Simulation summary

AM05 run on tetragonal Ba2Sr2Cu in P4/mmm, no. 123 finished: calculated energy band gap = 0.00 eV
hybrid DFT (HSE06) run on yavapaiite-type BaHfP2O8, uniaxially strained by +0.75% along [001] finished: calculated energy band gap = 6.81 eV
hybrid DFT (HSE06) run on monoclinic Mg2NbPb in C2/m, no. 12 finished: calculated energy band gap = 0.00 eV
vdW-DF3-opt2 run on cubic Sc3GeO in Pm-3m, no. 221 finished: calculated energy band gap = 0.00 eV
DFT (LDA) run on AlB4N5 in I-4m2, -2.25% biaxial strain in the (001) plane finished: calculated energy band gap = 2.94 eV
hybrid DFT (HSE06) run on Ti3NbAl2 in P-3m1 finished: calculated energy band gap = 0.00 eV
MS0 run on monoclinic La2Ag2O5 in C2/m, no. 12, -1.5% (100) biaxial strain finished: calculated energy band gap = 0.00 eV
AM05 run on tetragonal Nb4RuMo3 in P4/mmm, no. 123 finished: calculated energy band gap = 0.00 eV
DD-r²SCANH run on YAuSSe in Cmm2 finished: calculated energy band gap = 1.18 eV
hybrid DFT (HSE06) run on hexagonal Sc2PBi in P63/mmc, no. 194, pressure: 1.5 GPa finished: calculated energy band gap = 0.00 eV
DFT (r2SCAN) run on cubic YAgZn2 in Fm-3m, no. 225 finished: calculated energy band gap = 0.00 eV
hybrid DFT (HSE06) run on Al2InB2As5 in Cm finished: calculated energy band gap = 0.98 eV
r²SCAN+D3(BJ) run on rhombohedral ordered CdSe0.6Te0.4 in R3m, no. 160 finished: calculated energy band gap = 0.62 eV; vs experiment: CdSe0.6Te0.4 (hexagonal, P63mc): band gap = 1.55 eV (film, optical absorption)
rVV10 run on hexagonal BaSrMg4Ag6 in P6/mmm, no. 191, +1.5% (10-10) biaxial strain finished: calculated energy band gap = 0.00 eV
DD-r²SCANH run on Cs4TeSeS4 in Cm finished: calculated energy band gap = 2.95 eV
GLLB-SC run on tetragonal B2PAs in P-4m2, no. 115, -1.5% (100) biaxial strain finished: calculated energy band gap = 1.38 eV